[PBE0] tetragonal spinel LiZnNbO4 [P4322]: electronic permittivity = 3.89
[r2SCAN0] CsSbSe2 [P21/c]: calculated band gap = 2.87 eV
[B3LYP] matlockite-type PbBrF (remark: it relaxed far from the starting structure): calculated least direct gap = 4.70 eV
[vdW-DF-cx] WLi2O4-I: formation energy = -2.30 eV/atom [observed: formation enthalpy = -1603.7 kJ/mol (hexagonal, 298 K)]
[r2SCAN+rVV10 with independent particles and HSE06's gap, where absorption reaches 1 per μm] cotunnite-type SnCl2 [Pnma], r2SCAN+rVV10 optimized structure (remark: by direct transitions alone, 0.26 eV above the indirect gap): calculated optical gap = 4.16 eV [observed: band gap = 3.9 eV (300 K, diffuse reflectance)]
[r2SCANh] hexagonal ReK2H9 [P-62m]: lattice constant a = 9.504 Å, lattice constant c = 5.516 Å [observed: a = 9.607, c = 5.508 Å (hexagonal)]
[DFT-PBEsol] Na2ZnSn2S6 [Fdd2]: lattice constant a = 12.979 Å, lattice constant b = 23.408 Å, lattice constant c = 7.263 Å [observed: a = 12.951, b = 23.58, c = 7.285 Å (293 K, diffraction, on the paper's own axes)]
[revPBE+D3] cubic BaB6 [Pm-3m]: formation energy = -0.45 eV/atom [observed: formation enthalpy = -79.6 kcal/mol (298 K)]
[RPBE] monoclinic Li2SO4·H2O [P21]: lattice constant a = 5.684 Å, lattice constant b = 5.044 Å, lattice constant c = 8.454 Å, cell angle β = 107.49 degrees [observed: a = 5.448, b = 4.834, c = 8.141 Å (single crystal, 90 K, single-crystal X-ray diffraction, on the paper's own axes)]
[r2SCAN+rVV10 with independent particles and HSE06's gap, where absorption reaches 1 per μm] monoclinic In2Li2GeSe6 [Cc], r2SCAN+rVV10 optimized structure: calculated optical gap = 2.73 eV [observed: band gap = 2.3 eV]
[an optimally tuned hybrid with spin-orbit coupling] monazite-type CrSrO4, r2SCAN-optimized structure: calculated least direct gap = 5.12 eV
[DFT (LDA)] monazite EuPO4: lattice constant a = 6.272 Å, lattice constant b = 6.807 Å, lattice constant c = 7.931 Å, cell angle β = 126.25 degrees [observed: b = 6.862 Å (diffraction, on the paper's own axes)]
[PBE+D3] Ruddlesden-Popper Zr2Ba3S7 [P42/mnm]: volume = 26.2 Å³/atom [observed: volume = 26.32 Å³/atom (153 K, diffraction)]
[DFT-PBE] triclinic LiAlPO5H [P-1]: formation energy = -2.33 eV/atom
[optB88-vdW] orthorhombic ZnTmCsTe3 [Cmcm]: lattice constant a = 4.381 Å, lattice constant b = 16.756 Å, lattice constant c = 11.585 Å [observed: a = 4.347, b = 16.712, c = 11.516 Å (153 K, diffraction, on the paper's own axes)]
[PBE0] hexagonal ZrCl3 [P63/mcm]: volume = 33.9 Å³/atom [observed: ZrCl3 (C2/m): volume = 40.84 Å³/atom (diffraction)]
[DD-r2SCANH] CsSmGeSe4 [P212121], on the r2SCAN+rVV10 structure (remark: 4f levels left out): calculated band gap = 3.12 eV [observed: band gap = 2.2 eV (orthorhombic)]
[DFT-HSE06] vacancy-ordered double perovskite Cs2TeBr6 [Fm-3m]: volume = 40.1 Å³/atom [observed: volume = 35.71 Å³/atom (diffraction)]
[DFT-HSE06] cotunnite (PbCl2) [Pnma]: calculated least direct gap = 4.99 eV [observed: band gap = 4.86 eV (orthorhombic, 5 K, from n=1 and n=2 excitons, assumed hydrogenic, exciton series)]
[LAK] HgTe [F-43m]: volume = 37.9 Å³/atom [observed: volume = 33.70 Å³/atom (diffraction)]
[r2SCAN+rVV10, corrected for spin-orbit coupling] ZnWO4 [P2/c]: calculated least direct gap = 3.31 eV
[SCAN] zinc blende CdTe [F-43m]: isotropic shear modulus = 14.7 GPa, isotropic Young's modulus = 39.2 GPa, isotropic Poisson's ratio = 0.337, elastic constant C11 = 52.2 GPa, elastic constant C12 = 34.2 GPa, elastic constant C13 = 34.2 GPa [observed: shear modulus = 13.9 GPa (polycrystal), Young's modulus = 36.5 GPa, Poisson's ratio = 0.41 (zincblende), C11 = 53.8 GPa (293 K), C12 = 36.5 GPa (cubic, single crystal, 300 K, ultrasonic or resonance frequency)]
[BEEF-vdW] trogtalite (CoSe2): lattice constant a = 5.924 Å [observed: a = 5.86 Å (cP12)]
[revPBE+D3] β-FeSi2: lattice constant a = 9.680 Å, lattice constant b = 7.662 Å, lattice constant c = 7.694 Å [observed: a = 9.877, b = 7.8, c = 7.832 Å (300 K, neutron powder diffraction, on the paper's own axes)]